Compound & Symmetry & Method & Remark & Result & measured \\
\hline
BiSe & Fm$\bar{3}$m, cubic & PBE+D4 & - & density of states within about 0.2 eV of the Fermi level 0.706 states/eV per atom; mean Fermi velocity 10.13 10⁵ m/s & - \\
Se & Pmma & PET-MAD-S 1.6 (machine-learned potential) & doubtful: it relaxed to a cell whose proportions differ from the given one's by over 8% & volume 25.0 Å³ per atom & Se (P21/c): volume = 29.81 Å³/atom (299 K, diffraction) \\